Calculated properties

[DFT (r2SCAN)] orthorhombic MnMgB4 [Cmmm]: incompressibility = 194 GPa
[DFT (r2SCAN)] tetragonal AlMnSi [P4/nmm]: incompressibility = 187 GPa
[DFT (r2SCAN)] VTc [Pm-3m]: incompressibility = 273 GPa
[DFT (r2SCAN)] face-centered cubic iridium: incompressibility = 379 GPa; vs measured: bulk modulus 360 GPa (fcc, 300 K, MgO pressure medium, to 35 GPa, XRD compression)
[DFT (r2SCAN)] Al2GeO5 [Pnma]: incompressibility = 162 GPa
[DFT (r2SCAN)] rhombohedral TiSc2B4N [R3m]: incompressibility = 219 GPa
[r2SCAN+D4] rhombohedral Ga2Ge2SeS [R3m]: incompressibility = 38 GPa
[DFT (r2SCAN)] Fe2IrB [I-4]: incompressibility = 235 GPa
[DFT (r2SCAN)] orthorhombic Bi4AsO4Te [Cmmm]: incompressibility = 73 GPa
[DFT (r2SCAN)] Li7CN2 [P4/mmm]: incompressibility = 16 GPa
[DFT (r2SCAN)] orthorhombic Ni2FeMnB3 [Pnma]: incompressibility = 232 GPa
[r2SCAN+U] CuPd2O3 [Cccm]: incompressibility = 176 GPa
[r2SCAN+rVV10] trigonal MoHgAs2Se2 [P3m1]: incompressibility = 37 GPa
[r2SCAN+U] pyr-iron(III) fluoride: incompressibility = 59 GPa; vs measured: FeF3 (R-3c): bulk modulus 12 GPa (powder, high-pressure energy-dispersive X-ray diffraction)
[r2SCAN+rVV10] rhombohedral As2S3 (arsenic trisulfide) [R-3m]: incompressibility = 42 GPa; vs measured: As2S3 (monoclinic alpha (orpiment), P21/c): bulk modulus 13.3 GPa (300 K, high-pressure powder XRD)
[DFT (r2SCAN)] monoclinic Zr5O2N [C2/c]: incompressibility = 183 GPa